Calculated properties

Q: What does DFT-r2SCAN give for the (010) facet of Al3GaLiP3Se2 [Cmc21]?
A: The valence band maximum below the vacuum level is 5.40 eV.

Task: estimate the DFT-r2SCAN result for the (001) facet of Ti2YLaO5S2 [P4/nmm].
Answer: valence band maximum below the vacuum level 6.48 eV

Q: What does r2SCAN+rVV10 give for the (100) surface of NaGeNbO5 [P21/c]?
A: The valence band maximum below the vacuum level is 8.51 eV.

Task: estimate the DFT-r2SCAN result for the (101) facet of osmium(IV) sulfide [Pnnm].
Answer: valence band maximum below the vacuum level 4.75 eV

Task: estimate the DFT-r2SCAN result for the (11-20) facet of YLuO3 [P63cm].
Answer: valence band maximum below the vacuum level 5.30 eV

Q: What does DFT-r2SCAN give for the (11-20) facet of Nb4Ga4Sr7BaO24 [P3m1]?
A: The valence band maximum below the vacuum level is 6.33 eV.

Q: What does DFT-r2SCAN give for the (100) surface of SnSe [P21/m]?
A: The valence band maximum below the vacuum level is 4.50 eV.
When SnSe (orthorhombic (GeS-type, Pnma)) is measured, the ionisation energy is 4.92 eV ((100) face, XPS secondary cut-off).

Task: estimate the DFT-r2SCAN result for the (100) facet of Ba2CsGeO4F [I4/mcm].
Answer: valence band maximum below the vacuum level 4.24 eV

Q: What does DFT-r2SCAN give for the (010) facet of indium monochloride [Cmcm]?
A: The valence band maximum below the vacuum level is 4.53 eV.

Q: What does DFT-r2SCAN give for the (110) facet of Sn2PdO6 [P42/mnm]?
A: The valence band maximum below the vacuum level is 7.37 eV.

Task: estimate the r2SCAN+rVV10 result for the (01-12) facet of Cd2YKTe4 [P-3m1].
Answer: valence band maximum below the vacuum level 4.83 eV

Q: What does DFT-r2SCAN give for the (010) facet of AlZnP2N5 [Cm]?
A: The valence band maximum below the vacuum level is 5.51 eV.

Q: What does r2SCAN+rVV10 give for the (001) facet of stannite HgCu2SiTe4?
A: The valence band maximum below the vacuum level is 4.77 eV.

Task: estimate the DFT-r2SCAN result for the (0001) facet of W2Sn3O9 [P63/m].
Answer: valence band maximum below the vacuum level 7.51 eV

Q: What does DFT-r2SCAN give for the (011) surface of Cs3PO4 [Pnma]?
A: The valence band maximum below the vacuum level is 3.46 eV.

Task: estimate the DFT-r2SCAN result for the (110) facet of ScAgO2 [Pna21].
Answer: valence band maximum below the vacuum level 5.68 eV

Q: What does r2SCAN+rVV10 give for the (01-12) facet of zinc carbodiimide [R-3m]?
A: The valence band maximum below the vacuum level is 5.25 eV.

Q: What does DFT-r2SCAN give for the (010) facet of WMg2CaN4 [Pmn21]?
A: The valence band maximum below the vacuum level is 4.64 eV.

Task: estimate the DFT-r2SCAN result for the (101) surface of LiCrO2 [Pnma].
Answer: valence band maximum below the vacuum level 3.11 eV

Task: estimate the r2SCAN+rVV10 result for the (001) facet of diphosphorus trisulfide [P2/c].
Answer: valence band maximum below the vacuum level 6.17 eV

Q: What does DFT-r2SCAN give for the (11-22) facet of lutetium monobismuthide [P-6m2]?
A: The valence band maximum below the vacuum level is 4.38 eV.

Task: estimate the DFT-r2SCAN result for the (010) facet of Ta2Ir2RbCsO12 [Imm2].
Answer: valence band maximum below the vacuum level 5.99 eV

Q: What does DFT-r2SCAN give for the (101) facet of Ta2Sr3O8 [I41/a]?
A: The valence band maximum below the vacuum level is 5.99 eV.

Q: What does DFT-r2SCAN give for the (010) facet of SnLaPb2NaSe5 [Cm]?
A: The valence band maximum below the vacuum level is 4.57 eV.

Task: estimate the r2SCAN+rVV10 result for the (010) facet of sodium metaantimonite [Pca21].
Answer: valence band maximum below the vacuum level 5.74 eV

Q: What does r2SCAN+rVV10 give for the (010) facet of In3AsTe3 [Cm]?
A: The valence band maximum below the vacuum level is 5.07 eV.

Q: What does r2SCAN+rVV10 give for the (100) surface of SnTa2O6 [C2/c]?
A: The valence band maximum below the vacuum level is 5.40 eV.

Task: estimate the r2SCAN+rVV10 result for the (001) facet of Zn2HgTe2I2 [P-4m2].
Answer: valence band maximum below the vacuum level 5.84 eV

Task: estimate the r2SCAN+rVV10 result for the (0001) facet of Bi2Te2Se [R-3m].
Answer: valence band maximum below the vacuum level 5.43 eV

Q: What does r2SCAN+rVV10 give for the (110) facet of Sr3ON4 [I4/mmm]?
A: The valence band maximum below the vacuum level is 2.15 eV.

Q: What does DFT-r2SCAN give for the (11-20) facet of Be2Si2C3 [R3m]?
A: The valence band maximum below the vacuum level is 5.08 eV.

Q: What does DFT-r2SCAN give for the (100) facet of Nb2BeSiO8 [I-4m2]?
A: The valence band maximum below the vacuum level is 7.81 eV.